DFT results

NaSbO3 (P2/m)
functional: r²SCAN
volume: 12.7 Å³ per atom
lab value: NaSbO3 (R-3): volume 12.92 Å³/atom (diffraction)

BaTiO$_2$S (P4mm, No. 99)
functional: r²SCAN
volume: 18.2 Å³ per atom

KGeBrCl$_2$ (Pna2$_1$, No. 33)
functional: r2SCAN+rVV10
volume: 29.6 Å³ per atom

Mo2P (P63/mmc)
functional: r²SCAN
volume: 14.9 Å³ per atom